| Compound | Symmetry | Method | Volume [Å3/atom] | observed |
|---|---|---|---|---|
| AlB2-type lutetium diboride | - | vdW-DF2 | 12 | volume 11.26 Å³/atom (diffraction) |
| YbAgGe | P-62m | revTPSS | 20 | volume 19.81 Å³/atom (diffraction) |
| barium nickel tungstate | Fm-3m | revPBE+D3 | 13 | volume 13.11 Å³/atom (diffraction) |
| EuAuSb | P6_3/mmc | r²SCAN | 27 | volume 26.70 Å³/atom (diffraction) |
| alpha-PdSn2 | - | optB86b-vdW | 22 | volume 21.37 Å³/atom (diffraction) |
| α-dysprosium(III) sulfide | - | vdW-DF3-opt2 | 21 | volume 21.40 Å³/atom (diffraction) |
| BaEr2ZnO5 | Pnma | B3LYP | 14 | volume 13.72 Å³/atom (diffraction) |
| lacunar spinel GaV4Se8 | F-43m | BLYP | 22 | volume 20.02 Å³/atom (diffraction) |
| C15 lanthanum dialuminide | - | GGA-PBE | 23 | - |
| Magnéli phase V5O9 | P-1 | LAK | 10 | volume 10.09 Å³/atom (diffraction) |
| ferrous sulfate | Pnma | GGA-PBEsol | 12 | volume 11.81 Å³/atom (293 K, diffraction) |
| marcasite-type FeSe2 | Pnnm | LDA | 16 | volume 16.51 Å³/atom (148 K, diffraction) |
| BaSnS2 | P2_1/c | r²SCAN | 30 | volume 28.57 Å³/atom (diffraction) |
| GdRh2 | Fd-3m | B3LYP | 18 | - |
| chalcopyrite zinc tin antimonide | - | revPBE+D3 | 31 | - |
| Ti3AlC2 | P63/mmc | rVV10 | 13 | - |